GGA-PBEsol predicts that a substitutional Ag impurity at the Sr site in cubic SrCa$_3$O$_4$ [Pm-3m] (substituted fraction x = 1/4) has a theoretical largest energy gap near the Fermi level of 2.531 eV and a theoretical energy of the lowest unoccupied state relative to the highest occupied state of 0.000 eV.

SCAN+rVV10 predicts that a substitutional Ga impurity at the Si site (site 2 of 4) in monoclinic Si$_7$C$_2$Ge$_5$ [C2] (14.3% Ga doping) (remark: doubtful: the cell may not be fully relaxed) has a theoretical largest energy gap near the Fermi level of 0.452 eV.

SCAN+rVV10 gives neutral H in an interstitial position in trigonal InCdGaF$_6$ [P312] (27-site supercell) a theoretical largest energy gap near the Fermi level of 2.721 eV and a theoretical energy of the lowest unoccupied state relative to the highest occupied state of 0.000 eV.

HSE gives a neutral Li antisite on the Nb site in orthorhombic Li$_3$NbO$_4$ [Pmn2$_1$] (32-site supercell) a theoretical largest energy gap near the Fermi level of 2.962 eV, a theoretical energy of the lowest unoccupied state relative to the highest occupied state of 2.846 eV, a net spin magnetization integrated over the cell of 4 μ_B and a maximum atom-resolved spin moment of 0.922 μ_B.

N12-SX gives a neutral Sc vacancy in rhombohedral Sc$_2$In$_2$GaN$_5$ [R-3m] (30-site supercell) (remark: doubtful: the moment doesn't fit the electron count, so bands are partly filled on this k-mesh) a theoretical largest energy gap near the Fermi level of 2.347 eV, a theoretical energy of the lowest unoccupied state relative to the highest occupied state of 0.000 eV, a net spin magnetization integrated over the cell of 1.222 μ_B and a maximum atom-resolved spin moment of 0.357 μ_B.

Measurements on Nb2O5 (phase not stated) find a band gap of 3.4 eV (n-type). GGA-PBEsol gives Zn substituting for Nb in B-Nb2O5 [C2/c] (1 in 8) a theoretical largest energy gap near the Fermi level of 1.940 eV and a theoretical energy of the lowest unoccupied state relative to the highest occupied state of 0.062 eV.

r²SCAN+rVV10 gives a neutral Zr vacancy (site 1 of 2) in trigonal Hf$_3$Zr$_2$S$_9$Se [P3m1] (45-site supercell) a theoretical largest energy gap near the Fermi level of 0.774 eV and a theoretical energy of the lowest unoccupied state relative to the highest occupied state of 0.774 eV.

MVS predicts that a neutral Si antisite on the Mg site in monoclinic MgCu$_2$SiS$_2$Se$_2$ [C2] (32-site supercell) has a theoretical largest energy gap near the Fermi level of 0.338 eV and a theoretical energy of the lowest unoccupied state relative to the highest occupied state of 0.338 eV.

N12 predicts that a substitutional Ga impurity at the Zn site (site 2 of 3) in monoclinic Mg$_3$Cd$_2$Zn$_3$Se$_8$ [Pm] (substituted fraction x = 1/6) (remark: doubtful) has a theoretical largest energy gap near the Fermi level of 0.848 eV.

In the lab, TiO2 (anatase, I41/amd) shows a band gap of 3.2 eV. r²SCAN50 predicts that baddeleyite-type TiO2 [P21/c] has a theoretical largest energy gap near the Fermi level of 7.399 eV and a theoretical energy of the lowest unoccupied state relative to the highest occupied state of 7.399 eV.

CAM-B3LYP predicts that trigonal CoS$_2$O$_6$F$_2$ [P-3] has a theoretical largest energy gap near the Fermi level of 8.343 eV, a theoretical energy of the lowest unoccupied state relative to the highest occupied state of 8.343 eV and a maximum atom-resolved spin moment of 2.730 μ_B.

HSE gives Pb substituting for Al (site 3 of 4) in In3Al4P6As [Cm] (1 in 12) a theoretical largest energy gap near the Fermi level of 1.343 eV and a theoretical energy of the lowest unoccupied state relative to the highest occupied state of 0.000 eV.

AM05 gives a substitutional Te impurity at the S site in hexagonal ScInS$_2$ [P6$_3$/mmc] (substituted fraction x = 1/16) (remark: doubtful: the cells may differ in a second way, such as a distortion that only some of them made, so their differences needn't come from the stated change) a theoretical largest energy gap near the Fermi level of 0.723 eV and a theoretical energy of the lowest unoccupied state relative to the highest occupied state of 0.723 eV.

HSE predicts that orthorhombic RbLiAg$_2$Br$_4$ [I222] has a theoretical largest energy gap near the Fermi level of 2.743 eV and a theoretical energy of the lowest unoccupied state relative to the highest occupied state of 2.743 eV.

HSE gives a neutral O vacancy (2-fold site) in K2BaMo2O8 [R-3m] (26-atom cell) (remark: doubtful) a theoretical largest energy gap near the Fermi level of 2.920 eV.

evGW@r²SCAN predicts that triclinic In$_2$Ga$_2$Al$_3$Sb$_7$ [P1] has a theoretical largest energy gap near the Fermi level of 1.236 eV and a theoretical energy of the lowest unoccupied state relative to the highest occupied state of 1.236 eV.

HSE predicts that a neutral Cd vacancy (site 4 of 4) in Cd4Hg2Se5Te [Cm] (36-atom cell) has a theoretical largest energy gap near the Fermi level of 0.912 eV and a theoretical energy of the lowest unoccupied state relative to the highest occupied state of 0.000 eV.

HSE predicts that rhombohedral Sc$_3$InS$_6$ [R3] has a theoretical largest energy gap near the Fermi level of 2.411 eV and a theoretical energy of the lowest unoccupied state relative to the highest occupied state of 2.411 eV.

r²SCAN predicts that a neutral Nb vacancy in NaBa3NbO6 [R-3c] (44-atom cell) has a theoretical largest energy gap near the Fermi level of 2.651 eV and a theoretical energy of the lowest unoccupied state relative to the highest occupied state of 0.627 eV.

HSE predicts that monoclinic MgNiP$_2$O$_7$ [C2] has a theoretical largest energy gap near the Fermi level of 5.404 eV, a theoretical energy of the lowest unoccupied state relative to the highest occupied state of 5.404 eV and a maximum atom-resolved spin moment of 1.775 μ_B.

GGA-PBEsol predicts that a substitutional Al impurity at the Ge site in tetragonal Y$_6$ZnGeN$_8$ [P-42m] (substituted fraction x = 1/4) has a theoretical largest energy gap near the Fermi level of 0.563 eV and a theoretical energy of the lowest unoccupied state relative to the highest occupied state of 0.000 eV.

r²SCANh predicts that Sr2AsCl [R-3m] has a theoretical largest energy gap near the Fermi level of 2.178 eV and a theoretical energy of the lowest unoccupied state relative to the highest occupied state of 2.178 eV.

HISS+SOC gives Bi substituting for As in Ag3AsS4 [Pmn21] (25% Bi) a theoretical largest energy gap near the Fermi level of 1.466 eV and a theoretical energy of the lowest unoccupied state relative to the highest occupied state of 1.466 eV.

HSE predicts that S substituting for P (next to 3 Al and 1 In) in InAl3PAs3 [P3m1] (1 in 6) (remark: doubtful) has a theoretical largest energy gap near the Fermi level of 1.280 eV.

HSE predicts that a substitutional F impurity at the O site (site 1 of 4) in tetragonal Mg$_3$ZnO$_4$ [P4/nmm] (3.12% F doping) (remark: doubtful: the k-mesh, or the interpolation on it, may be too coarse) has a theoretical largest energy gap near the Fermi level of 3.451 eV.

WC predicts that orthorhombic KNaTa$_2$O$_6$ [Amm2] has a theoretical largest energy gap near the Fermi level of 2.057 eV and a theoretical energy of the lowest unoccupied state relative to the highest occupied state of 2.057 eV.

GGA-PBEsol predicts that a neutral O vacancy (site 2 of 4) in monoclinic Mg$_6$CdZnO$_8$ [C2/m] (32-site supercell) has a theoretical largest energy gap near the Fermi level of 1.947 eV and a theoretical energy of the lowest unoccupied state relative to the highest occupied state of 1.947 eV.

As measured, Gd2Sn2O7 (Fd-3m) has a band gap of 4.9 eV (experimental value quoted from Pei et al.) and an ordered moment of 6 μB (pyrochlore, for Gd, 0.1 K, powder neutron diffraction). PBE0 gives cubic Gd$_2$Sn$_2$O$_7$ [Fd-3m] a theoretical largest energy gap near the Fermi level of 5.198 eV, a theoretical energy of the lowest unoccupied state relative to the highest occupied state of 5.198 eV and a maximum atom-resolved spin moment of 6.928 μ_B.

SCAN0 predicts that rhombohedral Mg$_2$Zn$_5$O$_7$ [R-3m] has a theoretical largest energy gap near the Fermi level of 4.650 eV and a theoretical energy of the lowest unoccupied state relative to the highest occupied state of 4.650 eV.

DD-PBE0 gives a neutral P antisite on the As site (site 3 of 4) in orthorhombic InGa$_5$P$_2$As$_4$ [Pmm2] (24-site supercell) a theoretical largest energy gap near the Fermi level of 1.088 eV and a theoretical energy of the lowest unoccupied state relative to the highest occupied state of 1.088 eV.

HSE gives a neutral Sb vacancy (site 2 of 2) in monoclinic In$_2$Al$_5$As$_5$Sb$_2$ [Cm] (42-site supercell) (remark: doubtful) a theoretical largest energy gap near the Fermi level of 0.355 eV and a net spin magnetization integrated over the cell of 1 μ_B.

DD-r²SCANH predicts that Mn substituting for Ge (site 2 of 3) in CaGeO3 wollastonite [P-1] (1 in 6) has a theoretical largest energy gap near the Fermi level of 5.143 eV, a theoretical energy of the lowest unoccupied state relative to the highest occupied state of 5.143 eV, a net spin magnetization integrated over the cell of 3 μ_B and a maximum atom-resolved spin moment of 2.621 μ_B.